Calculated properties

DFT-HSE06 run on Al4 As1 P3 (space group Amm2), (010) in-plane biaxial strain of -4.5% finished: theoretical band gap = 1.3 eV
TASK run on 2H-ScCuO₂, -1% strain applied along the [0001] axis finished: theoretical band gap = 3.0 eV [expt.: unstrained ScCuO2 (phase not stated): optical gap 3.3 eV]
rMS-RPBEl run on Au1 Bi1 Sr1 (space group P6̄m2) finished: theoretical band gap = 0.0 eV
DFT-r2SCAN run on Cr1 Mo2 O6 V1 (space group R3), at 2 gigapascals finished: theoretical band gap = 0.0 eV
RS-DDH run on In1 N2 Sc1 (space group Pmma) finished: theoretical band gap = 1.9 eV
vdW-DF2 run on low-pressure Mg₃BN₃, +1.6% biaxial strain in (101̄0), no Poisson relaxation finished: theoretical band gap = 1.6 eV
DD-RSH-CAM run on Al1 In1 P2 (space group Pmm2) finished: theoretical band gap = 2.2 eV [expt.: In0.5Al0.5P (zincblende random alloy, F-43m): smallest direct gap 2.6 eV (film, low-temperature optical absorption)]
DFT-HSE06 run on half-Heusler YNiBi, at 2 gigapascals (remark: doubtful: the run may have ended in a false, metastable or unconverged electronic or spin state) finished: theoretical band gap = 0.4 eV
r2SCANh run on Br3 H3 Hf3 S1 Te2 (space group Cm) finished: theoretical band gap = 2.5 eV
r2SCAN+SOC run on Be1 Cu2 Se4 Si1 (space group I4̄2m) finished: theoretical band gap = 0.9 eV
SOGGA11-X run on Be3 Hg1 S3 Se1 (space group R3m) finished: theoretical band gap = 3.0 eV
HISS+SOC run on Ti2TaNbN4 (space group I4/mmm) finished: theoretical band gap = 0.0 eV